Simulation summary

PBE+D3(BJ) gives orthorhombic SbTaCl8 in Cmmm (at 1.5 gigapascals) a V/N of 25.1 Å3/atom. PBEsol+D3(BJ) gives Sn2GeSiO8 in Cmm2 (-3% uniaxial strain along [001]) a computed band gap E_g of 1.71 eV. GGA-PBEsol predicts that tetragonal Zr3HfS8 in P-4m2 (at 1.5 gigapascals) has a ΔV/V_0 of -1.428 %. PET-OMAD-S (machine-learned potential) gives cubic thallium hexafluorosilicate in Fm-3m (-1% (111) biaxial strain) a V/N of 16.5 Å3/atom. Measurements on ZrCl4 (P2/c) find a volume of 27.82 Å³/atom (diffraction). vdW-DF-cx gives ZrCl4 in P2/c a V/N of 27.2 Å3/atom. HSEsol predicts that trigonal AlGaInP3 in P3m1 ((0001)-plane biaxial strain: +3%, cell clamped out of plane) has a computed E_g^dir of 1.593 eV. In the lab, TlBr (Pm-3m) shows a smallest direct gap of 3.05 eV (optical). RPBE gives CsCl-type thallium bromide in Pm-3m a computed E_g^dir of 1.845 eV. GGA-PBEsol gives tetragonal barium iron niobate in P4/mmm (Amm2 symmetry before relaxation) an E_f of -2.64 eV per atom. GGA-PBE gives hexagonal InPd4 in P-6m2 a density of states N(E) averaged over approximately E_F ± 0.2 eV of 1.203 states/eV per atom. PET-OMAD-S (machine-learned potential) gives Ruddlesden-Popper ZrBa2S4 (+0.5% (001) biaxial strain) a frequency of the lowest Γ-point optical mode (negative values denote imaginary frequencies) of 41.11 1/cm. GGA-PBE gives CdO in Fm-3m a maximum zone-centre vibrational frequency of the computational cell of 414.1 1/cm. LDA gives InGa4AlP6 in R3 an electron effective mass m* of 0.14 m_e.